Simulation summary

Crystal, Symmetry, Case, Theory, Remark, Result, measured
LiMn3Co4O12, Im-3, -, PBE+U, -, largest spin moment on one atom 3.920 μB, -
MnNi3, P-6m2, -, GGA-PBEsol, -, volume 10.3 Å³ per atom, MnNi3 (Pm-3m): volume = 11.60 Å³/atom (diffraction)
MoWS2Se2, "P-6m2, #187", +1% uniaxial deformation along [1-100], HSE06@PBE, -, computed smallest direct gap 1.043 eV, "MoWS2Se2 (alloy, P63/mmc): optical gap = 1.74 eV (nanostructure, UV-Vis absorbance)"
Sn2PtS6, -, 2D slab, revTPSS, doubtful: it includes the strain energy of another functional's geometry, formation energy -0.45 eV per atom, -
SrSeO4 (strontium selenate), "F-43m, #216", -, HSE06@PBE, -, computed smallest direct gap 4.755 eV, -
W2ZnMgO8, "P2, #3", +1% uniaxial deformation along [001], HSE06@PBE, -, computed smallest direct gap 5.015 eV, -
ordered CdS0.5Se0.5, "P4/mmm, #123", under 2 GPa, LDA, doubtful, density of states within about 0.2 eV of the Fermi level 0.147 states/eV per atom, -
VTaSe5, "I4mm, #107", under 1.5 GPa, GGA-PBEsol, -, change in volume -3.220 %, -
beta-potassium carbonate, "C2/c, #15", +0.5% uniaxial deformation along [010], r²SCAN, -, mean electron effective mass 0.59 electron masses, -
InGa3Se2S2, P3m1, +3% biaxial strain in the (0001) plane, PBE+D3(BJ), -, "hole mass (harmonic mean over directions) 0.160 m_e; energy relative to the unstrained cell 13.44 meV/atom; mean in-plane stress, positive in tension 2.889 GPa", -
ordered Sn0.5Ge0.5O2, "P21/c, #14", (001) in-plane biaxial strain of -1%, vdW-DF2, -, "energy relative to the unstrained cell 1.648 meV/atom; mean in-plane stress, positive in tension -2.216 GPa", -
rhombohedral bismuth selenide, "R-3m, #166", -, PBE+D3(BJ), without LO-TO splitting, highest zone-center phonon frequency 178 cm⁻¹, "highest zone-centre phonon = 172 cm⁻¹ (rhombohedral alpha, single crystal, Raman spectroscopy)"